First-principles data

- orthorhombic PtPdAgIn [Pmmm]: r²SCAN+rVV10 (remark: doubtful) average electron speed at the Fermi level 6.073 10⁵ m/s
- tetragonal VZrInAl [P4mm]: HSE06 hybrid DFT (remark: doubtful) average electron speed at the Fermi level 4.518 10⁵ m/s
- hexagonal YPo [P63/mmc]: rev-vdW-DF2 (remark: doubtful) average electron speed at the Fermi level 3.760 10⁵ m/s
- hexagonal CoNi3 [P-6m2], biaxial ε∥ = +0.5%, (0001) plane: GGA-PBEsol average electron speed at the Fermi level 2.413 10⁵ m/s, degree of spin polarisation around EF -77.23 %, largest on-site spin moment 1.675 μ_B, ΔE vs. the undeformed cell 0.767 meV atom⁻¹, ⟨σ∥⟩ (tension positive) 2.263 GPa; vs measured: unstrained CoNi3 (alloy, Fm-3m): ordered moment = 1.9 μB (for Co, neutron diffuse scattering)
- L12 TiPt3 [Pm-3m], uniaxial strain ε = +0.5% along [001]: HSE06 hybrid DFT average electron speed at the Fermi level 3.554 10⁵ m/s, ΔE vs. the undeformed cell 0.246 meV atom⁻¹, uniaxial stress (tension positive) 1.139 GPa
- tetragonal NiAg3 [I4/mmm]: GGA-PBEsol average electron speed at the Fermi level 5.660 10⁵ m/s
- hexagonal LiBi [P63/mmc]: vdW-DF-C09 average electron speed at the Fermi level 6.525 10⁵ m/s
- orthorhombic V2Cu [Fmmm], biaxial ε∥ = +2.4%, (001) plane: GGA-PBEsol average electron speed at the Fermi level 3.197 10⁵ m/s, ΔE vs. the undeformed cell 10.86 meV atom⁻¹, ⟨σ∥⟩ (tension positive) 5.718 GPa
- trigonal Ag2AuSn [P3m1]: LDA+SOC (remark: doubtful) average electron speed at the Fermi level 10.43 10⁵ m/s
- CdNbPt2 [P4/mmm], on the lattice of MgNbPt2: GGA-PBEsol (remark: doubtful) average electron speed at the Fermi level 6.044 10⁵ m/s
- tetragonal CrCoPt2 [P4/mmm], under biaxial strain of +4.5% in the (001) plane, other dimensions fixed: r2SCAN meta-GGA (remark: doubtful) average electron speed at the Fermi level 2.671 10⁵ m/s
- tetragonal ordered W0.5Mo0.5Ni [P4/mmm]: HSE06 hybrid DFT (remark: doubtful) average electron speed at the Fermi level 5.885 10⁵ m/s
- AuCu I, uniaxial strain ε = +0.8% along [110]: r2SCAN meta-GGA (remark: doubtful) average electron speed at the Fermi level 9.976 10⁵ m/s
- rhombohedral Ba2IrAu [R3m]: M06-SX average electron speed at the Fermi level 4.450 10⁵ m/s
- tetragonal cesium superoxide, biaxial ε∥ = -1.2%, (001) plane: WC average electron speed at the Fermi level 0.971 10⁵ m/s
- cubic NiFe [Pm-3m]: r2SCAN meta-GGA (remark: doubtful) average electron speed at the Fermi level 2.875 10⁵ m/s
- trigonal AuAgIn2 [P3m1], at 4 GPa: r2SCAN meta-GGA (remark: doubtful) average electron speed at the Fermi level 10.13 10⁵ m/s
- NbN [Fm-3m], at 1.5 GPa: HSE06 hybrid DFT average electron speed at the Fermi level 10.39 10⁵ m/s
- NiAs-type zirconium monotelluride: vdW-DF-cx (remark: doubtful) average electron speed at the Fermi level 3.350 10⁵ m/s
- tetragonal YLuBi2 [P4/mmm]: GGA-PBEsol average electron speed at the Fermi level 6.131 10⁵ m/s
- cubic ordered Cd0.5Zn0.5 [Pm-3m]: DFT-LDA (remark: doubtful) average electron speed at the Fermi level 13.09 10⁵ m/s
- HfWCSi [R3m]: r2SCAN meta-GGA average electron speed at the Fermi level 3.683 10⁵ m/s
- hexagonal iron(II) sulfide [P63/mmc]: MS-PBEl (remark: doubtful) average electron speed at the Fermi level 2.484 10⁵ m/s
- tetragonal Ni3Ga [I4/mmm], ε = +1.5% along [110], all other strain components zero: SOGGA11 average electron speed at the Fermi level 1.551 10⁵ m/s, ΔE vs. the undeformed cell 1.493 meV atom⁻¹, uniaxial stress (tension positive) 3.168 GPa
- EuNi [Cmcm]: optPBE-vdW average electron speed at the Fermi level 0.450 10⁵ m/s, degree of spin polarisation around EF 93.21 %, largest on-site spin moment 6.554 μ_B
- cubic ordered W0.5Mo0.5 [Fd-3m]: DFT-LDA (remark: doubtful) average electron speed at the Fermi level 4.883 10⁵ m/s
- rhombohedral Sr2CoGe [R3m]: PBEsol+SOC (remark: doubtful) average electron speed at the Fermi level 2.531 10⁵ m/s
- tetragonal HfTe [P4/nmm], under biaxial strain of +3.6% in the (001) plane, other dimensions fixed: r²SCAN+D3(BJ) (remark: doubtful) average electron speed at the Fermi level 2.728 10⁵ m/s
- rhombohedral NbPt [R-3m]: r2SCAN meta-GGA (remark: doubtful) average electron speed at the Fermi level 5.975 10⁵ m/s
- L12 VPd3, biaxial ε∥ = +1%, (001) plane: r²SCAN-L (remark: doubtful) average electron speed at the Fermi level 2.527 10⁵ m/s
- hexagonal HfSe [P63/mmc]: HSE06 hybrid DFT (remark: doubtful) average electron speed at the Fermi level 6.867 10⁵ m/s
- IrPd3 [Pm-3m]: WC (remark: doubtful) average electron speed at the Fermi level 3.181 10⁵ m/s